Simulation summary

According to vdW-DF-cx, CoPt [Pm-3m] has a density of states N(E) averaged over approximately E_F ± 0.2 eV of 1.763 states/eV per atom, a spin polarization near E_F of -78.67 % and a maximum site-projected spin moment of 1.851 μB. In experiments on CoPt (P4/mmm), the ordered moment is 1.7 μB (powder, for Co, neutron diffraction).
According to DFT (PBEsol), a two-dimensional crystal of ordered AlSe0.5S0.5 has a lowest optical phonon frequency at Γ (imaginary shown as negative) of 68.94 1/cm.
According to DFT (PBE), TiNbSi4 [F222] (remark: doubtful: it includes the strain energy of another functional's geometry) has a formation enthalpy of -0.55 eV atom⁻¹.
According to Stillinger-Weber (force field), Cd4Hg2SeTe5 [P3m1] (+1.2% biaxial strain in the (0001) plane) has a strain energy of 2.336 meV/atom and a ⟨σ_∥⟩ (tension positive) of 0.941 GPa.
According to DFT (PBE), LiNiO2 [P4/mmm] has a magnetic moment of 0.10 Bohr magnetons per atom.
According to DFT (LDA), Sr3ZrTi2O9 [Cmmm] (-1.5% biaxial strain in the (001) plane) has a strain energy of 8.007 meV/atom and a ⟨σ_∥⟩ (tension positive) of -6.884 GPa.
At the PET-MAD-S 1.6 (machine-learned potential) level, cubic ThO2 (+5.4% shear strain between [001] and [110]) (remark: without LO-TO splitting) shows an ω_max(Γ) of 442 1/cm. Measurements on unstrained ThO2 (Fm-3m) find a highest zone-centre phonon of 465.7 cm⁻¹ (Raman).
At the DFT (r2SCAN) level, GaAl2N3 [Immm] shows a direction-averaged hole mass m_h (harmonic mean) of 0.728 mₑ.